cubic magnesium telluride MgTe in No. 225 by DFT-r2SCAN => shear modulus 34 GPa, Young's modulus 83.1 GPa
monoclinic Li₂Sn(OH)₆ in No. 14, (011) surface by DFT-r2SCAN => ionization potential 6.33 eV
ReO3-type ScF₃ by r²SCAN+rVV10 => bulk modulus 100 GPa [experimental value: bulk modulus = 60 GPa (powder, high-pressure diffraction in silicone oil)]
hexagonal Fe₃GaSn₂ intermetallic in No. 191, (202̄1) surface by DFT-r2SCAN => surface energy 1.27 J/m²
orthorhombic BiIn₂Se₄I in No. 62 by r²SCAN+rVV10 => calculated band gap 1.76 eV
monoclinic calcium titanium fluoride CaTiF₅ in No. 15 by r²SCAN+U+rVV10 (remark: the magnetic order is undecided) => net magnetic moment 0.14 μB per atom
rhombohedral Sb₂Te₂S in No. 166 by r²SCAN+rVV10 => formation energy -0.19 eV per atom
hexagonal RuOs intermetallic in No. 187 by DFT-r2SCAN => bulk modulus 386 GPa
tetragonal silver zinc aluminum telluride AgZn₂AlTe₄ in No. 121 by AFQMC on cohesion (with the RPA's size correction) => cohesive energy by AFQMC 2.85 eV per atom, share of the cohesive energy that comes from correlation 45 %
tetragonal Fe₂Zn₃ intermetallic in No. 139 by DFT-r2SCAN => density 7.96 g/cm³, energy above competing phases 16 meV/atom, cohesive energy 2.76 eV/atom, states at Fermi level 0.39 per eV per atom
cubic TlIn₃Bi₄ intermetallic in No. 215, NM calculation by r²SCAN+rVV10 => volume 32.7 Å³ per atom
rhombohedral Nd₂Fe₁₅Co₂ intermetallic in No. 166, u: 7.1, double counting: fixed, bands: r2scan, kelvin: 600 by r²SCAN+DMFT at 600 K with U = 7.1 eV and a fixed double counting (remark: 4f levels left out) => magnetic ions' share of the states at the poorer edge of the gap by DMFT, taken as 0 if there is no gap or a wide band sets it 0.00 %